compound & symmetry & system & functional & remark & result & expt. \\
\hline
RhPtO₄ & Cmmm & (010) slab, 9.6 Å thick layer & DFT (PBE) & doubtful: it includes the strain energy of another functional's geometry & γ_surf 0.9 J m⁻² & - \\
Si2AsP & - & sheet & PBE0@PBE & doubtful & ionization potential 6.3 eV & - \\
TeSO₆ & R-3 & neutral sulfur-on-tellurium antisite defect (S_{Te}), 32-atom cell, μi = μi(pure element) & MACE-MPA-0 (machine-learned potential) & - & formation enthalpy -0.7 eV & - \\
CuPt-ordered In₀.₅Ga₀.₅Sb & - & (11-20) slab, 6.7 Å thick layer & DFT (PBEsol) & - & E_vac − EF 4.6 eV & - \\
Ga4AlP4As & R3m & - & WC & doubtful: it includes the strain energy of another functional's geometry & E_form -0.4 eV atom⁻¹ & - \\
OsSnS & Pmn2₁ & (100) slab, 6.1 Å thick layer & DFT (PBEsol) & doubtful: the gap is so narrow that the bands may be crossed or inverted & calculated direct band gap 0.222 eV & - \\
w-boron nitride & P6₃mc & (10-10) slab, 6.6 Å thick layer & WC & - & calculated band gap 4.4 eV & bulk BN (h-BN, P63/mmc): band gap = 5.9 eV (approximate) \\
Zn₃SSe₂ & P6₃mc & neutral sulfur-on-selenium antisite defect (S_{Se}) (site 1 of 2), 36-site supercell & HSE06@PBE & - & calculated largest Eg near the Fermi energy 2.297 eV; calculated ε(lowest unoccupied) − ε(highest occupied) 2.297 eV & - \\
GeSb₂Se₂Te₂ & R3m & 2D sheet, 1 layer thick & DFT (LDA) & doubtful & CBM depth below vacuum 5.5 eV & - \\
In2Ga2S3Te & Cm & sheet, 1 layer & HSE06@PBE & - & calculated direct band gap 1.891 eV & - \\
KAgO2 & P21/c & (010) surface, 7.4 Å film & DFT (PBEsol) & - & CBM depth below vacuum 3.8 eV & - \\
B2 NiAl & Pm-3m & - & DFT (PBE) & - & N(E) within ~0.4 eV of EF 0.429 states/eV per atom & - \\
In₂AlP₂As & P3m1 & (11-20) slab, 10.4 Å thick layer & PW91 & - & ionization potential 5.2 eV & - \\
InGaAlAs3 & P3m1 & - & SevenNet-0 (machine-learned potential) & - & bulk modulus 52 GPa & - \\
CsGeBr₂Cl & Cm & (010) slab, 4.0 Å thick layer & DFT (r2SCAN) & - & ionization potential 6.1 eV & - \\
Ni₆InSnBiSb & Pmm2 & - & DFT (r2SCAN) & doubtful: it includes the strain energy of another functional's geometry & E_form 0.0 eV atom⁻¹ & - \\
platinum & - & (001)-oriented film, thickness: approx. 10 Å & DFT (PBE) & - & E_vac − EF 5.7 eV & - \\
ordered PdGe₀.₅Si₀.₅ & P2₁/m & (001) slab, 12.6 Å thick layer & MACE-MPA-0 (machine-learned potential) & - & γ_surf 1.0 J m⁻² & - \\
tungsten disulfide & - & neutral sulfur-on-tungsten antisite defect (S_{W}) in a sheet, 36-site supercell & DFT (PBE) & - & CBM depth below vacuum 4.8 eV & - \\
ZrVP & Pnma & - & DFT (PBEsol) & - & N(E) within ~0.4 eV of EF 0.506 states/eV per atom & - \\
alpha-tin monoxide & P4/nmm & 2D sheet, 1 layer thick & vdW-DF-cx & - & E_form -1.3 eV atom⁻¹ & - \\
Sr2ZnMoO6 & I4/m & V substituting for Mo, 1 in 4 & DFT (PBEsol) & - & energy of substitution 0.9 eV & - \\
CdYO₂Br & P2₁/m & - & MACE-MPA-0 (machine-learned potential) & - & Debye characteristic temperature from elastic data 220.1 K & - \\
stishovite (silica) & - & tin replacing silicon (Sn_{Si}), 1 of 16 replaced & HSE06@PBE & - & calculated largest Eg near the Fermi energy 6.450 eV; calculated ε(lowest unoccupied) − ε(highest occupied) 6.450 eV & undoped SiO2 (P42/mnm): optical gap = 8.75 eV (single crystal, 290 K, optical absorption threshold) \\
HfZrS2Te2 & Pm & sheet, 1 layer & rev-vdW-DF2 & doubtful & N(E) within ~0.2 eV of EF 0.203 states/eV per atom & - \\
WTiMo₂Te₈ & Cm & bismuth replacing tellurium (Bi_{Te}) (site 2 of 4), 1 of 16 replaced & rVV10 & - & unit cell dimension a 7.246 angstrom; lattice constant b 28.66 angstrom; c-axis lattice parameter 3.584 angstrom; average distance from the dopant site to its 3 nearest neighbors 3.014 angstrom; atomic volume change ΔΩ/Ω0 0.226 % & - \\
Ba3SrSn4O8 & P1 & - & DFT (PBEsol) & - & E_form -2.1 eV atom⁻¹ & - \\
ordered Ga₀.₂Al₀.₈As & Imm2 & - & HSE06@PBE & - & calculated band gap 2.1 eV & - \\
CrMnTe₂ & R3m & (11-20) slab, 6.6 Å thick layer & DFT (PBEsol) & - & E_vac − EF 4.8 eV & - \\
GaAl₂ & I4/mmm & - & PET-OMat-S (machine-learned potential) & - & atomic volume 17 Å³/atom & - \\
MgAgAs-type LuNiSb & - & neutral lutetium vacancy (V_{Lu}), 24-site supercell & DFT (PBEsol) & - & calculated largest Eg near the Fermi energy 0.227 eV; calculated ε(lowest unoccupied) − ε(highest occupied) 0.000 eV & - \\
tetragonal Ba122 & I4/mmm & (100) slab, 4.0 Å thick layer & MACE-MPA-0 (machine-learned potential) & - & γ_surf 0.9 J m⁻² & - \\